First-principles data

MgGeO₃ [No. 99], at a pressure of 1 GPa
functional: revPBE+D3(BJ)
volume: 11.2 Å³/atom
observed: MgGeO3 (C2/c) at ambient pressure: volume = 10.88 Å³/atom (293 K, diffraction)

TiWTe₈ [No. 89]
functional: PET-OMat-S (machine-learned potential)
volume: 29.1 Å³/atom

ordered Si₀.₅Sn₀.₅ [No. 156]
functional: GGA-PBE
volume: 27.7 Å³/atom

γ-Si₃N₄ [No. 227]
functional: GGA-PBE
volume: 8.5 Å³/atom
observed: Si3N4 (P63/m): volume = 10.39 Å³/atom (150 K, diffraction)

InGaAlAs₃ [No. 156]
functional: GGA-PBE
volume: 25.6 Å³/atom

ordered GaAs₀.₂Sb₀.₈ [No. 123]
functional: r²SCAN
volume: 22.3 Å³/atom

SiSe2 [Ibam], -3.6% uniaxial strain along [001]
functional: PET-OMAD-S+D3(BJ) (machine-learned potential)
volume: 24.0 Å³/atom
observed: unstrained SiSe2 (Ibam): volume = 28.28 Å³/atom (diffraction)

ordered Mg₀.₂₅Hg₀.₅Zn₀.₂₅O [No. 47], at a pressure of 16 GPa
functional: MACE-MPA-0 (machine-learned potential)
volume: 11.8 Å³/atom

CdCu₅O₆ [No. 8]
functional: GGA-PBE
remark: doubtful
volume: 12.3 Å³/atom

Ca₃FeNiO₆ [No. 167]
functional: PBE+U
volume: 11.8 Å³/atom

ordered Ge₀.₃₇₅Si₀.₆₂₅ [No. 35], at a pressure of 2 GPa
functional: Tersoff (force field)
volume: 20.5 Å³/atom

ordered W₀.₅Mo₀.₅NI [No. 187], at a pressure of 5 GPa
functional: PBE+D3(BJ)
volume: 15.2 Å³/atom